Computed values

crystal; space group; system; lab value; functional; remark; result
FeNi; No. 166; -; -; LDA; doubtful: it includes the strain energy of another functional's geometry; energy relative to the C2/m structure 4.29 meV/atom
Al3P2As; No. 44; uniaxial strain ∥ [001]: +1%; -; PET-OMAD-S (machine-learned potential); -; "energy relative to the unstrained cell 0.472 meV/atom; uniaxial stress, positive in tension 0.727 GPa"
SnMoSe2Te2; P-6m2; -; -; PBE+D3(BJ); -; formation energy -0.28 eV/atom
B3 AlP; -; under biaxial strain of +2.25% in the (001) plane, other dimensions fixed; unstrained AlP (F-43m): static permittivity = 9.8 (compilation); PBE; -; static dielectric constant 10.7
Al2GaIn2P5; No. 8; biaxial ε∥ = -3%, (010) plane; -; PBE+D3(BJ); -; theoretical smallest direct gap 1.596 eV
Ge3Si3N8; Pm; -2.4% biaxial strain in the (100) plane; -; PBE; -; volume 11.4 Å³/atom
Co3O4; Fd-3m; -; -; AM05; not the ground state; net magnetic moment 0.43 μB/atom
AgNaI2O6; No. 7; -; -; MACE-MPA-0 (machine-learned potential); doubtful: it relaxed to a cell whose proportions differ from the given one's by over 8%; volume 18.7 Å³/atom
AlV; No. 187; in the unit cell of TiAl; -; PBEsol; -; lowest optical phonon at the zone centre (negative if imaginary) 166.9 cm⁻¹
ordered MnTe0.75Se0.25; No. 166; uniaxial strain ∥ [0001]: +0.75%; -; PBEsol; -; theoretical band gap 0.29 eV
ordered MnS0.5Te0.5; No. 156; -; -; optB88-vdW; -; theoretical band gap 0.00 eV
Fe2Na2B2O7; No. 163; -; -; PBE+U; -; largest spin moment on one atom 4.200 μB